Computed values

| Compound | Symmetry | Case | Functional | Remark | Result | expt. |
|---|---|---|---|---|---|---|
| SrRh2Sn2 | P4/nmm | - | r²SCAN+rVV10 | - | volume per atom 21.9 Å³/atom | - |
| Li2Cr(CO3)(PO4) | P2_1 | - | r²SCAN+U, with HSE06's ε∞ | - | maximum electromechanical coupling coefficient k_t² 0.1 %; maximum piezoelectric voltage constant g33 38.1 mV m/N; highest thin-film figure of merit for energy harvesting (e31,f²/ε) 0.8 GPa; maximum thickness-shear electromechanical coupling coefficient k² 1.0 % | - |
| Zr3O | R-3c | (11-26) surface | r2SCAN meta-GGA | - | work function Φ 3.24 eV | - |
| BaCu2Se2 | Pnma | - | r²SCAN's bands fitted to HSE06's (with spin-orbit coupling) | - | electronic band gap used (HSE06 hybrid functional, spin-orbit effects included) 1.69 eV | - |
| orthorhombic SrPbO3 | Pnma | - | HSE06 hybrid DFT | - | theoretical bandgap 1.38 eV | band gap 1.76 eV (optical) |
| Sc8N5 | R-3m | - | r2SCAN meta-GGA | - | bulk modulus 138 GPa | - |
| Sc4Ge3O12 | P-1 | - | r2SCAN meta-GGA | - | formation energy from the elements -2.84 eV atom⁻¹ | - |
| Na5Nd4Ge4O16F | I-4 | - | DD-r²SCANH | 4f levels left out | DD-r²SCANH direct–fundamental gap difference Eg,dir − Eg 0.00 eV | - |
| Al12Si | Im-3 | - | r2SCAN meta-GGA | - | total magnetic moment per atom 0.00 Bohr magnetons per atom | - |
| La3Cu3Bi4 | I-43d | - | r2SCAN meta-GGA | - | bulk modulus 67 GPa | - |
| Ca2PtO4 | I4/mmm | - | r2SCAN meta-GGA | - | G 71 GPa; Young's modulus of elasticity 184 GPa | - |
| KAg3Zn2 | P6/mmm | - | r2SCAN meta-GGA | - | volume per atom 20.6 Å³/atom | - |
| V6Mo | R-3 | - | phonons alone in PBEsol, at 300 K | - | 300 K mean free path of conduction electrons 2.5 nm | - |
| Cu2TeS | P-4m2 | - | HSE06 hybrid DFT | - | formation energy from the elements -0.11 eV atom⁻¹ | - |
| HgZnSeS | R3m | - | HSE06 hybrid DFT | - | formation energy from the elements -0.58 eV atom⁻¹ | - |
| La2Fe2Te5 | Cmc2_1 | - | r2SCAN meta-GGA | - | maximum local moment m_max 3.34 Bohr magnetons; saturation magnetic polarisation Js 0.00 T; ferromagnetic stabilization energy relative to the lowest competing magnetic order -43 meV per magnetic atom | - |
| CaMg2Cu9 | P6_3/mmc | - | r2SCAN meta-GGA | - | total magnetic moment per atom 0.00 Bohr magnetons per atom | - |
| ZrZnAl2 | P4/mmm | - | r²SCAN with the coupling to phonons | - | Sommerfeld constant from r2SCAN with any spin-orbit coupling correction included 2.58 mJ/(mol K²) | - |
| orthorhombic LaFeO3 | Pnma | j: 1.3, double counting: following, bands: pbesol, kelvin: 600, wavelength: 633 | PBEsol+DMFT at 600 K with J = 1.3 eV and no U on the anions | - | paramagnetic gap from the DMFT optics calculation 2.8 eV; DMFT-calculated reflectivity R at λ = 633 nm 14 %; DMFT absorption coefficient at 633 nm 0.0 per μm; optical absorption edge of the insulator at α = 5 μm⁻¹ from dynamical mean-field theory 4.4 eV; solar-weighted absorptance of the 200-nm-thick insulator film from dynamical mean-field theory 1 % | - |
| chalcopyrite BeSiAs2 | I-42d | - | HSEsol | - | theoretical smallest direct band-gap energy Eg,dir 1.55 eV; theoretical electronic band gap Eg with SOC included 1.44 eV; crystallographic density Dx 4.19 g/cm3; ΔE vs. competing phases -118 meV atom⁻¹ | - |
| ZnSb2O4 | P4_2/mbc | temperature: 900, carriers: holes, doping: 19 | r2SCAN meta-GGA | - | longitudinal modulus CL as entered in AMSET 78 GPa | - |
| Mg2Cd2TeSe3 | Cm | - | HSE06 hybrid DFT | - | theoretical bandgap 1.99 eV | - |
| PbSe2 | R-3m | - | r²SCAN+rVV10 | - | volume per atom 26.4 Å³/atom | - |
| Ca2La | Cmcm | - | r2SCAN meta-GGA | - | maximum local moment m_max 0.41 Bohr magnetons; saturation magnetic polarisation Js 0.08 T; magnitude of the spin polarisation of the Fermi-level density of states 21 %; ferromagnetic stabilization energy relative to the lowest competing magnetic order 9 meV per magnetic atom | - |